Na2ThCl6 (P42/mnm) / r²SCAN+rVV10 / volume: 28.5 Å³ per atom
K3LaAs2 (Ibam, No. 72) / DFT (r2SCAN) / density: 2.80 g/cm³ / energy above competing phases: 72 meV/atom / cohesive energy: 2.89 eV/atom
Ni4TiGeRe4Te2O28 (P312, No. 149) / DFT (r2SCAN) / largest atomic moment: 1.66 μB / magnetisation: 0.00 T / lead of parallel spins over the best other order: -3 meV per magnetic atom
Hf2In2N (R-3m, No. 166), interstitial He (He_i) / DFT (r2SCAN) / binding energy of one added He atom: -1.99 eV / volume that one added He atom takes up: 8.2 Å³ / change of the cell's net moment with one He atom added: 0.00 μB
scandium oxyfluoride (ScOF) (P42/m, No. 84) / r²SCAN+rVV10 / bulk modulus: 133 GPa
CaMg2As2 (P-3m1, No. 164) / HSE06 with spin-orbit coupling where it matters, at 300 K / density-of-states mass of the holes in HSE06: 0.45 mₑ
ordered AgGaSe0.5S1.5 (C2, No. 5) / hybrid DFT (HSE06) / calculated band gap: 2.03 eV
zircon-type ScVO4 (I41/amd) / HSE06 (on a learned potential's structures, which DFT didn't relax again where its forces were small, with any size correction from that potential's own relaxations, and in HSE06's lattice) / migration barrier for interstitial H in all three directions, by HSE06: 0.60 eV
half-Heusler ThNiSn / DFT (r2SCAN) / shear modulus: 53 GPa / Young's modulus: 136 GPa
Zn4B6O13 (I-43m, No. 217) / hybrid DFT (HSE06) / calculated band gap: 5.45 eV [measured: band gap = 5.82 eV (powder, absorption spectroscopy)]
Hf8Cd2Al2N5 (P-3m1, No. 164) / DFT (r2SCAN) / formation energy: -1.22 eV per atom
K2W7S16 (Pc), (201) surface / r²SCAN+rVV10 (remark: may be polar) / surface energy: 0.67 J/m²
Ag3Al5S9 (C2, No. 5), P-for-S substitution (P_S) / the study of a defect (r²SCAN+rVV10, against HSE06's band edges) / defect's formation energy in mid-gap, under the growth that favours it: 1.10 eV
LaLuB2O6(01-1) surface (P-1, No. 2) / DFT (r2SCAN) / surface energy: 1.12 J/m²
NaCa3ZnAsSe3 (P4/nmm, No. 129), neutral Se vacancy (V_Se) / r²SCAN+rVV10 / change of the net moment by a vacancy: 0.00 μB
nickel chromite (NiCr2O4) (Imma, No. 74) / r²SCAN+U / shear modulus: 65 GPa / Young's modulus: 175 GPa
Ta5ReSi2 (P-4m2, No. 115) / DFT (r2SCAN) / calculated band gap: 0.00 eV
Ac2RuRhGe2(001) surface (P-4m2, No. 115) / DFT (PBEsol) / work function: 2.26 eV
Li3GdN2 (Ia-3, No. 206) / r²SCAN+rVV10 / largest atomic moment: 6.86 μB / magnetisation: 0.00 T / lead of parallel spins over the best other order: -1 meV per magnetic atom
La3Mg3Ni2Zn (P-62m, No. 189) / DFT (r2SCAN) / density: 5.37 g/cm³ / cohesive energy: 3.31 eV/atom / states at Fermi level: 0.672 per eV per atom
Sc2Fe3Co (P63/mmc), (10-12) surface / DFT (r2SCAN) / work function: 3.27 eV
Ca2HfO4 (Pbca, No. 61) / hybrid DFT (HSE06) / volume: 13.8 Å³ per atom
ScGaO3 (P63cm), (10-10) surface / DFT (r2SCAN) / surface energy: 1.36 J/m²
Na5Ta12N20 (C2/m, No. 12) / DFT (r2SCAN) / calculated band gap: 0.00 eV
yttrium(III) telluride (Y2Te3) (R-3m, No. 166), (0001) facet / DFT (r2SCAN) / ionization potential: 6.20 eV
Cu10Ge3(11-4) surface (C2/m, No. 12) / the study of adsorption in HSE06+D4 (starting from r²SCAN's structures) / adsorption energy of H by HSE06+D4: -0.42 eV / adsorption energy of S by HSE06+D4: -1.26 eV / adsorption energy of H less that of S by HSE06+D4: 0.84 eV
BaIrSi (P213) / DFT (r2SCAN) / bulk modulus: 84 GPa
BiB2AsO6 (P1) / DFT (r2SCAN) / net magnetic moment: 0.00 μB per atom
rhombohedral perovskite mercury titanate (R3c, No. 161) / r²SCAN+rVV10 / density: 8.64 g/cm³ / energy above competing phases: 50 meV/atom / cohesive energy: 5.00 eV/atom
CaLu2Rh2GeSi2 (Cmcm, No. 63) / DFT (r2SCAN) / bulk modulus: 104 GPa
Li3Ag4Cd6In7S20 (I-4, No. 82) / r²SCAN+rVV10 / energy above competing phases: 27 meV/atom
CaZn(CO3)2 (P-421m, No. 113) / an estimate of Ce³⁺'s light (PBEsol ΔSCF and a learned potential's force constants, scaled to measurement) / estimated energy of Ce³⁺'s 5d-4f emission: 3.07 eV